We ran r²SCAN on a Sb$_{\mathrm{Ir}}$ center in post-perovskite CaIrO$_3$ (1 in 6) and found that its lattice parameter along the a axis is 3.162 Å, its b lattice parameter is 9.861 Å, its c-axis lattice parameter is 7.318 Å, its avg. dopant–NN distance (6 neighbors) is 2.006 Å and its ΔV$_{atom}$/V$_{atom}$ is 1.344 %.
When orthorhombic ordered In$_{0.25}$Ga$_{0.5}$Al$_{0.25}$As (space group #38) is calculated with r²SCAN, the lattice parameter along the a axis is 4.086 Å, the b lattice parameter is 8.170 Å and the c-axis lattice parameter is 11.58 Å.
When B1 CdO is calculated with r²SCAN, the lattice parameter along the a axis is 4.724 Å, the crystal density is 8.088 g/cm3, the mean NN distance is 2.362 Å and the min. internuclear distance is 2.362 Å. Experimentally, it has a = 4.7 Å and a density of 8.15 g/cm³ (293 K, crystalline).
When monoclinic ordered Sn$_{0.5}$Ge$_{0.5}$S$_{0.75}$Se$_{1.25}$ (space group #6) is calculated with HSE06+D3, the lattice parameter along the a axis is 6.254 Å, the b lattice parameter is 7.272 Å, the c-axis lattice parameter is 6.301 Å, the crystal density is 5.063 g/cm3, the mean NN distance is 2.499 Å and the lattice angle β of the conventional cell is 90.92 degrees.
We ran PBEsol on a Cr$_{\mathrm{V}}$ center in tetragonal As$_2$Si$_2$TaV (space group #99) (1 in 4) and found that its lattice parameter along the a axis is 3.425 Å, its c-axis lattice parameter is 7.596 Å, its avg. dopant–NN distance (9 neighbors) is 2.562 Å and its ΔV$_{atom}$/V$_{atom}$ is -0.442 %.
We ran r²SCAN on ZnSe (space group C222) and found that its lattice parameter along the a axis is 3.966 Å, its b lattice parameter is 6.866 Å, its c-axis lattice parameter is 9.085 Å, its crystal density is 5.813 g/cm3, its mean NN distance is 2.495 Å and its mean interatomic distance between selenium and its 4 nearest neighbouring atoms is 2.495 Å. Experimentally, ZnSe (cubic, F-43m) has a density of 5.26 g/cm³.
When a Mg$_{\mathrm{Sr}}$ center in tetragonal BaCa$_3$Sr$_2$ (space group #123) (1 in 8) is calculated with r²SCAN, the lattice parameter along the a axis is 4.639 Å, the c-axis lattice parameter is 13.91 Å, the avg. dopant–NN distance (14 neighbors) is 4.069 Å and the ΔV$_{atom}$/V$_{atom}$ is -2.729 %.
We ran r²SCAN on vanadium replacing Nb (site 2 of 2) in alpha-CNb$_2$ (space group #62) (1 in 16) and found that its lattice parameter along the a axis is 10.91 Å, its b lattice parameter is 3.082 Å, its c-axis lattice parameter is 4.956 Å, its avg. dopant–NN distance (3 neighbors) is 2.104 Å and its ΔV$_{atom}$/V$_{atom}$ is -1.369 %.
We ran PBEsol on S substituting for Se (2-fold site) in a sheet of GaSe2 (1 in 48) and found that its lattice parameter along the a axis is 3.802 Å, its b lattice parameter is 7.653 Å, its thickness between the outermost atoms is 3.015 Å, its avg. dopant–NN distance (2 neighbors) is 2.227 Å and its ΔA$_{atom}$/A$_{atom}$ is -0.174 %.
When thortveitite-type O$_7$Sc$_2$Si$_2$ is calculated with r²SCAN, the lattice parameter along the a axis is 6.523 Å, the b lattice parameter is 8.519 Å, the c-axis lattice parameter is 4.694 Å and the lattice angle β of the conventional cell is 102.7 degrees. When O7Sc2Si2 (C2/m) is measured, a = 6.503, b = 8.498, c = 4.682 Å (structure refinement, on the paper's own axes).
When triclinic Cu$_3$La$_3$Ni (space group #2) is calculated with r²SCAN, the lattice parameter along the a axis is 4.011 Å, the b lattice parameter is 5.729 Å and the c-axis lattice parameter is 14.92 Å.
We ran r²SCAN+D3(BJ) on an I$_{\mathrm{Se}}$ center (site 1 of 3) in trigonal PtS$_3$Se$_3$Sn$_2$ (space group #156) (1 in 12) and found that its lattice parameter along the a axis is 3.718 Å, its c-axis lattice parameter is 17.71 Å, its avg. dopant–NN distance (3 neighbors) is 3.021 Å and its ΔV$_{atom}$/V$_{atom}$ is 2.215 %.